KNaAu (Fmmm) by DFT-r2SCAN => mean atomic volume 30.0 Å^3/atom
CaZrTa2N4 (P-3m1), wavelength: 633, thickness: 10 by DFT-PBEsol => solar absorptance of a flat surface 51 %, T_vis (10 nm film) 25 %, hyperbolic bandwidth 0.00 eV
ScNiSi2 (Cmcm) by DFT-r2SCAN => solar absorptance of a flat surface 46 %, −ε1/ε2 at 633 nm 0.00, 633 nm reflectivity 46 %
Ba2IrTaO6 (Fm-3m) by r2SCAN+rVV10 => mean atomic volume 13.2 Å^3/atom
KPd3P4 (P6/mmm) by DFT-r2SCAN => ΔEf -0.44 eV per atom
cubic Ca3AsI3 (Pm-3m) by HSE06+D3 => ΔEf -1.65 eV per atom
davemaoite (CaSiO3) (Pm-3m) by DFT-r2SCAN => mean atomic volume 9.1 Å^3/atom [measured: CaSiO3 (P-1): volume = 13.23 Å³/atom (diffraction)]
TlLu(SO4)2 (R-3) by HSE06, on the structure from r2SCAN+rVV10 => ε∞ (HSE06) 2.81
InPS4 (Pc) by r2SCAN+rVV10 => volumetric mass density 3.18 g/cc, E_hull (compound itself excluded from the hull) 15 meV/atom, cohesive energy 3.56 eV per atom [measured: InPS4 (tetragonal, I-4): density = 3.177 g/cm³ (calculated from X-ray cell)]
La6MoO12 (R-3) by DFT-r2SCAN => volumetric mass density 6.12 g/cc, E_hull (compound itself excluded from the hull) 8 meV/atom, cohesive energy 6.77 eV per atom
CdNiF6 (P312), temperature: 300 by r2SCAN+U => proportion of heat-carrying phonon scattering due to four-phonon interactions in an r2SCAN BTE calculation at 300 K 29 %, phonon mean free path at 50% cumulative lattice thermal conductivity at 300 K (BTE, r2SCAN) 10.9 nm
alphaII-VO(PO4) by DFT-r2SCAN => magnetic moment per atom 0.00 Bohr magnetons per atom
CdBe3Te4 (I-42m) by vdW-DF3-opt2 => volumetric mass density 5.37 g/cc, E_hull (compound itself excluded from the hull) 37 meV/atom
BiAsTeSe2 (R3m) by r2SCAN+rVV10 => mean atomic volume 27.7 Å^3/atom
BeC7N2 (I-4m2) by DFT-HSE06 => computed electronic band gap 4.05 eV
CsBiS2 (R-3m) by r2SCAN+rVV10 => mean atomic volume 30.1 Å^3/atom
LuPdAs (Pnma) by a learned potential, at 300 K with vibrations, on a structure that the potential relaxed and DFT didn't => volume at 300 K from a machine-learned potential including vibrational effects 18.23 Å^3/atom
CrSBr (P4_2/mmc) by r2SCAN+rVV10 => volumetric mass density 4.27 g/cc, E_hull (compound itself excluded from the hull) 26 meV/atom, cohesive energy 3.81 eV per atom [measured: CrSBr (Pmmn): density = 4.148 g/cm³ (single crystal, 100 K, X-ray density, single-crystal X-ray diffraction)]
La2CuTaN4 (P4/mmm) by DFT-r2SCAN => ΔEf -1.23 eV per atom
quartz-type AlAsO4 by DFT-HSE06 => computed electronic band gap 6.28 eV
Sr7Ge2Te2S7 (Pmn2_1) by DFT-HSE06 => computed smallest valence-to-conduction band separation at the same k-point 1.22 eV
SnNbCl7 (Cm) by r2SCAN+rVV10 => volumetric mass density 3.01 g/cc, E_hull (compound itself excluded from the hull) 47 meV/atom, cohesive energy 3.57 eV per atom
ordered GaAs0.75P0.25 (P-43m) by r2SCAN+rVV10 => magnetic moment per atom 0.00 Bohr magnetons per atom
AuScO2 (R-3m) by r2SCAN+rVV10 => volumetric mass density 8.33 g/cc, E_hull (compound itself excluded from the hull) 28 meV/atom, cohesive energy 5.89 eV per atom
Ca3Al2P4 (C2/c) by DFT-r2SCAN => magnetic moment per atom 0.00 Bohr magnetons per atom
CdTaS2 (P63/mmc) by DFT-r2SCAN => mean atomic volume 20.6 Å^3/atom
CaGeTe2 (R-3m) by DFT-r2SCAN => high-frequency dielectric constant 11.93, lowest optical phonon frequency ω_opt(Γ) 42 cm⁻¹, frequency of the highest optical mode at the Γ point (LO–TO splitting included) 221 cm⁻¹
HfGeTe (P4/nmm) by DFT-PBEsol => phonon contribution to the resistivity at T = 300 K along the best-conducting axis 17.80 uOhm cm, ratio of the largest to the smallest principal resistivity 5.79, square-wire resistivity ρ (w = 8 nm, T = 300 K) 60.1 uOhm cm
LuGaF6 (R-3) by DFT-r2SCAN => high-frequency dielectric constant 2.10, lowest optical phonon frequency ω_opt(Γ) 97 cm⁻¹, frequency of the highest optical mode at the Γ point (LO–TO splitting included) 636 cm⁻¹
TmCo3B2 (P6/mmm) by DFT-r2SCAN (remark: 4f levels left out) => computed electronic band gap 0.00 eV
PbTeO3 (P2_1/c) by rev-vdW-DF2 => magnetic moment per atom 0.00 Bohr magnetons per atom
SrBe3P3 (Pm-3n), element: Sr by r2SCAN, harmonic => minimum optical phonon frequency at q = 0 (r2SCAN, imaginary given as negative) 60 cm⁻¹, r2SCAN frequency of the highest-lying Γ phonon before the LO-TO correction 617 cm⁻¹, r2SCAN minimum phonon frequency ω_min over cell-doubling modes (< 0 if imaginary) 52 cm⁻¹, frequency of the most unstable phonon mode from r2SCAN (negative, or 0 if all modes are stable) -91 cm⁻¹, maximum phonon wavenumber at the r2SCAN level 617 cm⁻¹